GeSe2 in P-3m1; r2SCAN+rVV10; atomic volume 23.1 Å^3/atom
PbSnGe$_{2}$ in R3m, rhombohedral, +1% uniaxial strain along [0001]; RPBE; atomic volume 33.2 Å^3/atom
MoW$_{4}$Nb$_{3}$ in Cmm2, orthorhombic, -1% biaxial strain in the (001) plane; vdW-DF; atomic volume 17.1 Å^3/atom
NbAlCSi in R3m, rhombohedral; r2SCAN; atomic volume 13.2 Å^3/atom
CuAu-I ordered In$_{0.5}$Ga$_{0.5}$As in P$\bar{4}$m2, tetragonal; LAK; atomic volume 26.8 Å^3/atom
GaSc$_{2}$Y$_{2}$N$_{5}$ in C2/m, monoclinic; r2SCAN; atomic volume 12.5 Å^3/atom
cubic SnBaO$_{3}$, +1% uniaxial strain along [111]; CHGNet 0.3.0 (machine-learned potential); atomic volume 14.7 Å^3/atom; vs measured: unstrained SnBaO3 (Pm-3m): volume = 13.87 Å³/atom (diffraction)
ScAlO3 in R3c, -1.2% uniaxial strain along [0001]; SevenNet-l3i5+D3(BJ) (machine-learned potential); atomic volume 9.8 Å^3/atom; vs measured: unstrained ScAlO3 (Pnma): volume = 9.30 Å³/atom (diffraction)